We ran LAK on Ga2SbAs (Cm) (remark: doubtful: it includes the strain energy of another functional's geometry) and found that its formation energy referenced to the R-3m phases of GaSb and GaAs is 14.04 meV/atom.
When In4NAs3 (P3m1) (at 6 GPa) is calculated with LDA, the cell volume per atom is 23 Å3/atom.
We ran HSE06 on BeZn4S4Te (R3m) (-2.4% uniaxial strain parallel to [11-20]) and found that its cell volume per atom is 20 Å3/atom.
When Al2Ge2Se3S (Fmm2) is calculated with HSE06, the density of states within about 0.4 eV of the Fermi energy is 0.207 states/eV per atom and the highest zone-center phonon frequency of the computed cell is 469.5 cm⁻¹.
We ran AM05+SOC on Mo6CoCu (Pm-3) and found that its magnetic moment per atom is 0.1 Bohr magnetons per atom.
When Au5Cu (P4/mmm) is calculated with r²SCAN, the density of states within about 0.2 eV of the Fermi energy is 0.258 states/eV per atom.
When MgZnAl (F-43m) is calculated with GAM, the formation energy per atom is 0.6 eV per atom.
When orthorhombic copper germanate is calculated with r²SCAN+rVV10 (remark: not the ground state; doubtful: two programs disagree under rVV10), the unit-cell edge length a is 8.185 Å, the cell length b is 2.939 Å and the lattice constant c is 4.843 Å. In the lab, it shows a = 8.47, b = 2.941, c = 4.81 Å (diffraction, on the paper's own axes).
We ran r²SCAN+D3(BJ) on TiSnS2Se2 (Pm) and found that its shortest Sn–X distance (X in the first shell) is 2.569 Å and its longest Sn bond length in the first coordination shell is 2.686 Å.
We ran SOGGA on PbCO2Cl (C2/m) and found that its computed minimum direct band gap is 2.985 eV.
When SnO (tin monoxide) (Pmn21) (+1.2% shear, axes [100] and [001]) is calculated with LDA (remark: without LO-TO splitting), the highest Γ-point phonon frequency is 480 cm⁻¹.
When AuInTe2 (P1) ((001) biaxial strain, ε = +1.6%) is calculated with HSE06, the computed band gap is 1.6 eV.